Crystal & Symmetry & Theory & Average volume per atom [Å^3/atom] & measured \\
\hline
monoclinic As2 Ba1 S4 & #14 & r2SCAN+rVV10 & 24.5 & - \\
trigonal BaSb$_2$O$_6$ (barium antimonate) & #162 & HSE06 & 15.8 & volume 15.59 Å³/atom (294 K, diffraction) \\
tetragonal B2 Be1 Ir5 Mg2 & #127 & r²SCAN & 12.2 & - \\
V3O5 & P2/c & r2SCANh & 10.2 & volume 10.24 Å³/atom (diffraction) \\
hexagonal Co2 Ni3 Th1 & #191 & r²SCAN & 13.7 & - \\
tetragonal ordered Mg$_{0.2}$Cd$_{0.8}$O & #82 & r²SCAN & 15.3 & - \\
tetragonal Ga1 Ni1 Sn1 & #139 & r²SCAN & 17.5 & - \\
rhombohedral La4 N3 & #166 & rev-vdW-DF2 & 21.6 & - \\
orthorhombic Co$_2$(AsO$_4$)(OH) (cobalt hydroxyarsenate) & #58 & r2SCAN+U & 12.0 & volume 11.88 Å³/atom (293 K, diffraction) \\
tetragonal Ag1 Cu1 Si1 Te4 Zn1 & #82 & r2SCAN+rVV10 & 27.8 & - \\
CaCu2Sn2 & C2/m & r²SCAN & 21.1 & - \\
CaCu4P3 & P4/mmm & r²SCAN & 14.7 & - \\
rhombohedral Bi1 Sb1 Te3 & #160 & r2SCAN+rVV10 & 34.1 & - \\
hexagonal Ga1 Ge1 Sr1 & #194 & r²SCAN & 24.9 & - \\
orthorhombic Ba2 Co1 Cu2 Dy1 O7 & #46 & r²SCAN & 13.9 & - \\
orthorhombic As1 Ho1 Se1 & #62 & r2SCAN+rVV10 & 21.7 & - \\